Calculated properties

According to PET-OMat-S (machine-learned potential), In2GaP2As (P3m1) has a mean atomic volume of 26 Å^3/atom.
At the LDA level, the titanium tin selenide TiSnSe4 (No. 156) (+2% isotropic strain within the (0001) plane) shows a mean atomic volume of 23 Å^3/atom.
According to PBE, NiFe intermetallic (No. 166) (+1.6% isotropic strain within the (0001) plane) has a mean atomic volume of 12 Å^3/atom. In the lab, unstrained NiFe (P4/mmm) shows a volume of 11.49 Å³/atom (diffraction).
According to PBE+D3, Si3P4 (P63/m) (at 2 GPa) has a mean atomic volume of 21 Å^3/atom.
At the PBEsol level, the copper tantalum selenide Cu3TaSe4 (No. 215) shows a mean atomic volume of 22 Å^3/atom.
According to PBEsol, Ba2TiTaO6 (Fm-3m) has a mean atomic volume of 13 Å^3/atom.
At the PBE+D3(BJ) level, InGaSeTe (No. 160) (-3% isotropic strain within the (0001) plane) shows a mean atomic volume of 28 Å^3/atom.
According to LDA, the magnesium mercury sulfide MgHgS2 (No. 160) (-1.6% strain applied along the [11-20] axis) has a mean atomic volume of 23 Å^3/atom.
According to PBEsol, HfSnO4 (Cm) has a mean atomic volume of 14 Å^3/atom.
According to PBEsol, In3Ga2AlP6 (Cm) has a mean atomic volume of 23 Å^3/atom.
At the PBEsol level, Ge2C3 (R3m) shows a mean atomic volume of 11 Å^3/atom.
At the WC level, the cadmium hafnium zirconium oxide Cd2HfZrO6 (No. 123) shows a mean atomic volume of 14 Å^3/atom.
According to PET-OMat-S (machine-learned potential), the chromium molybdenum oxide CrMoO6 (No. 25) has a mean atomic volume of 15 Å^3/atom.
According to PBE+U, the strontium vanadium iron oxide Sr5V3Fe2O15 (No. 164) has a mean atomic volume of 12 Å^3/atom.
At the rev-vdW-DF2 level, AlB2As3 (Cmcm) shows a mean atomic volume of 20 Å^3/atom.
At the SevenNet-0 (machine-learned potential) level, the silver sodium oxide AgNaO (No. 123) shows a mean atomic volume of 16 Å^3/atom. When AgNaO (I-4m2) is measured, the volume is 17.37 Å³/atom (diffraction).
At the PBE level, CuPt-ordered InGaSb2 (2 GPa) shows a mean atomic volume of 32 Å^3/atom.
At the PBEsol level, the gallium aluminum arsenide GaAlAs2 (No. 123) shows a mean atomic volume of 18 Å^3/atom.
According to PET-OMAD-S (machine-learned potential), Ag4Rh2HgSi (R3m) has a mean atomic volume of 16 Å^3/atom.
At the PET-OMAD-S+D3(BJ) (machine-learned potential) level, the hafnium zirconium oxide HfZrO4 (No. 65) (+2% strain applied along the [001] axis) shows a mean atomic volume of 12 Å^3/atom.
At the r2SCAN level, the hafnium zirconium titanium oxide Hf2ZrTiO8 (No. 8) (2 GPa) shows a mean atomic volume of 13 Å^3/atom.
According to PBE+U, Sr2GdAu8Sn3 intermetallic (No. 58) has a mean atomic volume of 24 Å^3/atom.
At the PBE level, CSn3 (No. 115) shows a mean atomic volume of 25 Å^3/atom.
According to PBE, Mg8Fe3Sn intermetallic (No. 185) has a mean atomic volume of 20 Å^3/atom.
At the vdW-DF-cx level, NaMgLaMoO6 (No. 216) shows a mean atomic volume of 12 Å^3/atom.
According to PBE, the bismuth vanadium oxide BiVO4 (No. 115) has a mean atomic volume of 12 Å^3/atom. When BiVO4 (Pbcn) is measured, the volume is 13.46 Å³/atom (diffraction).
According to PET-MAD-S 1.6 (machine-learned potential), InCuH2O2 (No. 115) (4 GPa) has a mean atomic volume of 10 Å^3/atom.
According to LDA, the tungsten niobium vanadium oxide WNbV2O8 (No. 65) has a mean atomic volume of 10 Å^3/atom.
According to r2SCAN+D3(BJ), Mo3SnS8 (P-6m2) has a mean atomic volume of 19 Å^3/atom.
At the PBE level, the vanadium tin germanide V6SnGe (No. 200) (+1.5% isotropic strain within the (001) plane) shows a mean atomic volume of 15 Å^3/atom.
According to PET-OMAD-S (machine-learned potential), hcp Tc (P63/mmc) (+1.2% uniaxial strain along [1-100]) has a mean atomic volume of 14 Å^3/atom. In the lab, unstrained Tc (P63/mmc) shows a volume of 14.30 Å³/atom (diffraction).
At the SevenNet-l3i5 (machine-learned potential) level, antifluorite Mg2Sn (Fm-3m) (at 6 GPa) shows a mean atomic volume of 24 Å^3/atom. As measured, Mg2Sn (Fm-3m) at ambient pressure has a volume of 25.80 Å³/atom (diffraction).